DFT results

Compound, Symmetry, System, Theory, Result, measured
orthorhombic Mg3FeSi2O8, Pmc21, -, r2SCAN+U, largest site-resolved magnetic moment 3.46 μB; magnetisation μ0M 0.00 T; E(lowest non-FM order) − E(FM) -1 meV per magnetic atom, -
hexagonal Hf6CoBi2, P-62m, -, r2SCAN meta-GGA, volume 21 Å³/atom, -
orthorhombic Rb2AgAs, Cmcm, (100) face, r2SCAN+rVV10, E_surf 0.3 J/m2, -
monoclinic Ca2Si3O8, C2/m, -, DD-RSH-CAM, calculated difference between the lowest direct and fundamental band gaps (E_dir − Eg) in DD-RSH-CAM 0.30 eV, -
Pa2Os6B, Fm-3m, (311) surface, r2SCAN meta-GGA, WF 4.2 eV, -
Ba(BF4)2, C2/m, -, HSE06 hybrid DFT, "calculated smallest direct band-gap energy Eg,dir 10.61 eV; calculated band gap with SOC 10.59 eV", -
cubic Co2FeGa, Fm-3m, (210) face, r2SCAN meta-GGA, WF 4.3 eV, -
rhombohedral Sr3Nb2O8, R-3m, -, the Bethe-Salpeter equation for an X-ray absorption spectrum (on r2SCAN's bands), O K-edge XANES first-peak cross section (BSE) 2.53 Mb, -
rhombohedral BiInSe3, R3m, "temperature: 300, grain: 20, mass of: Bi, mass: 74.9", "Boltzmann equation in r2SCAN+rVV10, with Bi's mass set to 74.9", "directionally averaged κL at 300 K from the r2SCAN phonon BTE with one element's mass altered 1.08 W/(m K); largest eigenvalue of κ_lat (r2SCAN, phonon BTE, T = 300 K, one element's mass altered) 1.35 W/(m K); smallest principal component of the lattice thermal conductivity tensor at 300 K from the Boltzmann transport equation with r²SCAN and a modified mass for one element 0.54 W/(m K); lattice thermal conductivity anisotropy κ_max/κ_min at 300 K with one element's mass changed (BTE, r2SCAN) 2.49; orientationally averaged lattice thermal conductivity κl at 300 K with monoisotopic elements and mass substitution on one species (Peierls–Boltzmann equation, r2SCAN) 1.09 W/(m K); mean fractional linewidth ⟨Γ/ω⟩ at T = 300 K from the phonon BTE (r2SCAN, one element assigned a different mass) 4.72 %", -
SrGa2Sb2O7, R32, -, "G0W0 from r2SCAN, before the exciton", "calculated Eg (G0W0, no excitonic correction) 5.52 eV", -
orthorhombic Ni8AlSi2, Immm, -, r2SCAN meta-GGA, width of the hyperbolic energy window 0.00 eV; CIELAB chroma 12; CIELAB lightness 83.8; colour coordinate a* -2; colour coordinate b* 12; minimum plasma energy over polarizations 3.07 eV, -
double perovskite LiLa2MoO6, -, -, "Meep, on r2SCAN+U with the gap of HSE06", extinction ratio of the wire grid at 365 nm 0.4 dB; WGP transmittance at 365 nm 96 %, -
orthorhombic ScSbTe, Pnma, -, HSE06 hybrid DFT, "calculated smallest direct band-gap energy Eg,dir 0.77 eV", -
Cu2Fe2Ge4O13, P21/m, -, Boltzmann equation in r2SCAN+U, off-diagonal share of the phonon thermal conductivity at 300 K in an r2SCAN+U BTE calculation 17.88 %; average phonon linewidth-to-frequency ratio at 300 K from the Boltzmann transport equation with r2SCAN+U 2.29 %, -
Na2Pt3Al9, Cmcm, (110) surface, r2SCAN meta-GGA, E_surf 1.2 J/m2, -
cubic Na2CdPb, F-43m, -, r2SCAN meta-GGA, volume 25 Å³/atom, volume 25.22 Å³/atom (diffraction)
orthorhombic RbLiBeTe2, Cmme, -, r2SCAN+rVV10, volume 28 Å³/atom, -
monoclinic Bi4ZnO9, P2/c, -, "r2SCAN, of the electrons alone, at long wavelengths", n_max − n_min 0.120; optical index n 2.471, -
tetragonal NaBiTe2, I41/amd, -, r2SCAN+rVV10, volume 32 Å³/atom, -
tetragonal NaMg4Sn2, P42/mnm, -, r2SCAN meta-GGA, volume 26 Å³/atom, -
GaAlSb2, P-4m2, -, HSE06 hybrid DFT, "lattice thermal conductivity along the a axis at 300 K from the Boltzmann transport equation with HSE06 47.09 W/(m K); b-axis lattice thermal conductivity at 300 K (HSE06, phonon BTE) 47.09 W/(m K); HSE06 lattice thermal conductivity κ_lat in the c direction at 300 K from the phonon Boltzmann equation 42.69 W/(m K); phonon mean free path at which the normalized cumulative κL reaches 0.5 (BTE with HSE06, T = 300 K) 1253.4 nm; orientation-averaged phonon thermal conductivity at 300 K excluding phonon-isotope scattering (BTE with the HSE06 hybrid functional) 46.61 W/(m K); four-phonon scattering fraction for heat-carrying phonons at 300 K (BTE, HSE06) 18.8 %", -
orthorhombic InAsSe, Pnma, -, HSE06 hybrid DFT, "minimum vertical separation between the two lowest conduction bands near the CBM (HSE06, up to 5 eV) 0.00 eV", -
double perovskite Sr2YTaO6, -, -, HSE06 hybrid DFT, "calculated smallest direct band-gap energy Eg,dir 5.56 eV", "band gap 4.7 eV (powder, diffuse reflectance)"
hexagonal TlScS2, P63/mmc, -, HSE06 hybrid DFT, "calculated smallest direct band-gap energy Eg,dir 2.68 eV", -